First-principles data

According to r2SCANh, ZrBaSb$_2$O$_6$ (No. 164) has a volume of 20.9 Å³ per atom. According to HSE06, Nb$_3$CuO$_8$ (No. 14) has a volume of 11.8 Å³ per atom. As measured, it has a volume of 11.67 Å³/atom (diffraction).